Calculated properties

Mo₂Co₅Pt (Amm2) by r²SCAN → formation enthalpy 0.04 eV per atom
MgHf₃As₄ (Pm3̄m) by vdW-DF3-opt1 → incompressibility 117 GPa
Y₄SbP₂Se (P2/m) by GGA-PBEsol → formation enthalpy -1.65 eV per atom
Mg₂Hf₂Zr (I4/mmm) by PET-OMAD-S (machine-learned potential) → elastic stiffness c44 58.46 GPa, Voigt-Reuss-Hill Poisson ratio ν_VRH 0.301, aggregate compressional wave velocity VP 3.814 km/s, transverse elastic wave velocity in the polycrystal 2.034 km/s, Debye temperature from elastic constants 242.3 K
Mg2SiGeSe6 (R3) by HSE → theoretical minimum direct band gap 1.301 eV, mh* (harmonic average over directions) 0.475 m_0
Ba2Ag8ZnHg (P-6m2) by r²SCAN → density of states N(E) averaged over approximately EF ± 0.4 eV 0.390 states/eV per atom, modulus of rigidity (Hill average) 20.91 GPa, E_VRH 56.33 GPa, elastic stiffness c11 85.40 GPa, elastic stiffness c12 41.55 GPa, elastic stiffness c13 50.03 GPa
niobium monoxide (NbO) (Pm3̄m), +1% axial strain along [111] at fixed cross-section by GGA-PBEsol → basal-plane ρe-ph at 300 K 15.29 uOhm cm, ρc (phonon-limited, 300 K) 15.43 uOhm cm, electron-phonon coupling constant λ 0.474, electronic MFP λe (T = 300 K) 8.867 nm; vs experiment: unstrained NbO (Pm-3m): resistivity = 21 μΩ cm (295 K), resistivity = 20 μΩ cm (300 K, approximate, NbOx with x 0.98 to 1.02)
Nb₂AlC MAX phase (P6₃/mmc) by PET-OMat-S (machine-learned potential) → formation enthalpy -0.53 eV per atom
ZnTeO₄ (P2/c) by HSE → theoretical minimum direct band gap 3.222 eV
MgZrRuAg (P4mm) by PET-OMat-S (machine-learned potential) → modulus of rigidity (Hill average) 32.69 GPa, E_VRH 87.41 GPa, elastic stiffness c11 149.1 GPa, elastic stiffness c12 61.49 GPa, elastic stiffness c13 81.45 GPa, elastic stiffness c33 87.47 GPa
B₃AlP₃As (Amm2), at a pressure of 1.5 GPa by WC → density of states N(E) averaged over approximately EF ± 0.2 eV 0.064 states/eV per atom
YSnN₂ (R3̄m) by DFT-LDA → formation enthalpy -0.81 eV per atom
InAlB2As4 (Pmm2), on the lattice of InAlB2P4 by HSE → theoretical minimum direct band gap 0.816 eV
CdGaAlSe3Te (P1) by GW (G0W0 from r2SCAN) → theoretical energy band gap 2.88 eV
LaTi2TaO8 (I-4m2) by HSE → theoretical minimum direct band gap 4.192 eV
Sb₂Te₅ (Fdd2) by BLYP (remark: doubtful) → mh* (harmonic average over directions) 1.277 m_0
TiAlCu₂ (P4/nmm) by MACE-MPA-0 (machine-learned potential) (remark: without LO-TO splitting) → highest Γ-point phonon frequency 291 1/cm
ZrIr₂Ni (P4/mmm) by HSE → theoretical energy band gap 0.00 eV
BaPd₂ (P6/mmm) by GGA-PBEsol → theoretical energy band gap 0.00 eV
ZrIn₂Zn (I4/mmm) by GGA-PBEsol → incompressibility 92 GPa
RbCaH₂F (P4/mmm) by HSE (remark: without LO-TO splitting) → highest Γ-point phonon frequency 1114 1/cm
TaTi3CN3 (P4mm) by GGA-PBEsol → density of states N(E) averaged over approximately EF ± 0.2 eV 0.377 states/eV per atom, modulus of rigidity (Hill average) 201.5 GPa, E_VRH 495.6 GPa, elastic stiffness c11 550.2 GPa, elastic stiffness c12 248.7 GPa, elastic stiffness c13 113.4 GPa
CdSnSiO₅ (C2/c), uniaxially strained by -2.4% along [001] by AK13 → theoretical energy band gap 3.85 eV
Rb₂MnI₄ (I4/mmm), (001)-plane biaxial strain: -0.75% by HSE → theoretical energy band gap 3.63 eV